W2MoS3Se3 (Cm, #8), ε_biax = -1.5% in the (001) plane; PBE+D3(BJ); a-axis length: 16.46 angstrom; lattice parameter b: 3.169 angstrom; c-axis lattice parameter: 6.543 angstrom; density: 8.062 g/cm3; avg. NN distance rNN: 2.438 angstrom; distance from sulfur to the closest atom in its first coordination shell: 2.396 angstrom
KLiZnS2 (I-4m2); DFT (PBEsol); calculated Eg (direct): 2.542 eV
calcite-type AlBO3 (R-3c, #167); RPBE; calculated band gap: 5.85 eV
Li3OCl (Pm-3m), +1.5% biaxial strain in the (111) plane; GW (G0W0@PBE); calculated Eg (direct): 7.118 eV
NbMoS3Se, sheet, +1.5% uniaxial strain along a shortest lattice vector; GFN1-xTB (tight binding); N(E) within ~0.2 eV of EF: 0.834 states/eV per atom; strain energy: 1.539 meV per atom; in-plane uniaxial stress (+ tensile, − compressive): 0.925 N/m
Hf2TiO6 (P-3m1); r2SCAN meta-GGA; average electron effective mass: 2.21 m₀
GaIn2BN4 (Cm, #8), pressure: 2 GPa; PET-OMAD-S (machine-learned potential); average volume per atom: 11.8 Å3/atom
PtFe (R-3m); DFT-LDA; net spin moment: 1.53 Bohr magnetons per atom [experiment: PtFe (P4/mmm): saturation moment per atom = 1.7 μB (magnetization)]